Q: What does r2SCAN meta-GGA give for CdH6Sr2 (Fm-3m, no. 225)?
A: The mean electron mass is 0.46 electron masses.

Task: estimate the DFT (PBEsol) result for PbS5Sr4 (I4/mmm, no. 139).
Answer: mean electron mass 0.21 electron masses

Q: What does r2SCAN meta-GGA give for Ag2HgS2Se2Si (C2, no. 5)?
A: The mean electron mass is 0.16 electron masses.

Q: What does DFT (PBEsol) give for AsLi12Sb3 (Pm-3m, no. 221)?
A: The mean electron mass is 0.36 electron masses.

Q: What does HSE06 hybrid DFT give for AlO3Sc (R3c, no. 161)?
A: The mean electron mass is 2.51 electron masses.

Q: What does HLE17 give for CsRbPb2I6 (Pmn21)?
A: The mean electron mass is 0.69 electron masses.

Q: What does DFT (PBEsol) give for F2O3Sr4 (C2/m, no. 12)?
A: The mean electron mass is 0.47 electron masses.

Q: What does DFT (PBEsol) give for CdMg2S6Zn3 (P3m1, no. 156)?
A: The mean electron mass is 0.24 electron masses.

Q: What does DFT-LDA give for Ca3PtO4 (I4/mmm)?
A: The mean electron mass is 0.83 electron masses.

Q: What does PBEsol+SOC give for Na3PSe3S (R3m)?
A: The mean electron mass is 0.58 electron masses.

Task: estimate the optPBE-vdW result for H4NNaS4W (I-4, no. 82).
Answer: mean electron mass 0.91 electron masses

Q: What does DFT (PBEsol) give for Cs2Li2HfSe4 (C222)?
A: The mean electron mass is 0.88 electron masses.

Task: estimate the SOGGA result for Ca3HfN6Zr2 (C2/m, no. 12) (remark: doubtful).
Answer: mean electron mass 0.23 electron masses

Task: estimate the DFT-LDA result for defect chalcopyrite CdGa2S4 (I-4).
Answer: mean electron mass 0.21 electron masses
Experiment gives it an electron mass of 0.19 m_e (single crystal, in the basal plane, 10 K, analysis of measured exciton spectra).

Task: estimate the N12 result for F6LuRh (R-3, no. 148) (remark: doubtful).
Answer: mean electron mass 2.13 electron masses

Task: estimate the DFT (PBEsol) result for Ca2Sb2Sr (P-3m1, no. 164).
Answer: mean electron mass 0.54 electron masses